Computed values

PBE+D3 gives AgZn2GaO4 [P2/m, No. 10] an average volume per atom of 11.5 A^3/atom.
LDA gives Ni4Al2BiSb [Pm] (+1% uniaxial strain along [001]) an average volume per atom of 14.5 A^3/atom.
PET-OMat-S (machine-learned potential) predicts that Ba3Pb3P4S16 [C2/m, No. 12] has an average volume per atom of 26.0 A^3/atom.
PET-OMAD-S+D3(BJ) (machine-learned potential) gives Sc2AlB3N6 [P-6, No. 174] an average volume per atom of 11.5 A^3/atom.
PBE+rVV10L predicts that Ba2GaTaO6 [P4/mmm, No. 123] has an average volume per atom of 13.6 A^3/atom.
PBE gives PbSi4CGe4 [Imm2] (+3% biaxial strain in the (001) plane) an average volume per atom of 22.0 A^3/atom.
MACE-MPA-0 (machine-learned potential) gives ZnLa2O4 [I4/mmm, No. 139] an average volume per atom of 14.0 A^3/atom.
PBE predicts that CaTiCo10 [P6/mmm] (-4.5% biaxial strain in the (0001) plane) (remark: doubtful) has an average volume per atom of 12.3 A^3/atom.
PBE gives HfNb4N5 [Immm, No. 71] (4 GPa) an average volume per atom of 10.9 A^3/atom.
PBE gives MnAl2B6 [R-3m, No. 166] an average volume per atom of 8.1 A^3/atom.
PET-OMat-S (machine-learned potential) gives Zr2CN [R-3m, No. 166] an average volume per atom of 12.6 A^3/atom.
SevenNet-0+D3(BJ) (machine-learned potential) gives InOBr [Fddd] an average volume per atom of 17.9 A^3/atom.
r2SCAN gives CaF2-type PtAl2 an average volume per atom of 17.2 A^3/atom. In experiments on PtAl2 (Fm-3m), the volume is 17.20 Å³/atom (diffraction).
MACE-MPA-0 (machine-learned potential) gives LuScSi2O7 [C2, No. 5] (+1.6% (010) biaxial strain) an average volume per atom of 12.5 A^3/atom.
PBEsol gives Li4AlGa3O8 [P1, No. 1] (-1.2% (001) biaxial strain) an average volume per atom of 10.5 A^3/atom.
LDA gives Si4C3Ge [P6_3mc, No. 186] an average volume per atom of 12.5 A^3/atom.
r2SCAN predicts that TiTaAl2 [C2/m, No. 12] has an average volume per atom of 16.2 A^3/atom.
PBEsol gives WS3 [P6/mmm, No. 191] (2 GPa) an average volume per atom of 26.6 A^3/atom.
SevenNet-l3i5 (machine-learned potential) predicts that ordered Mg0.75Hg0.25F2 [C2/m, No. 12] has an average volume per atom of 12.7 A^3/atom.
PBEsol gives BiGaS2Te [Imm2, No. 44] an average volume per atom of 30.8 A^3/atom.
PBE gives ordered In0.5Al0.5P [P-4m2, No. 115] an average volume per atom of 23.4 A^3/atom.
PET-MAD-S 1.6 (machine-learned potential) gives CuCd2GaS4 [I-42m] (-2.4% biaxial strain in the (100) plane) an average volume per atom of 21.5 A^3/atom.
SevenNet-0 (machine-learned potential) gives TiRe7 [P2/m, No. 10] an average volume per atom of 15.1 A^3/atom.
LDA predicts that Y2Sc5AlN8 [C222] has an average volume per atom of 11.4 A^3/atom.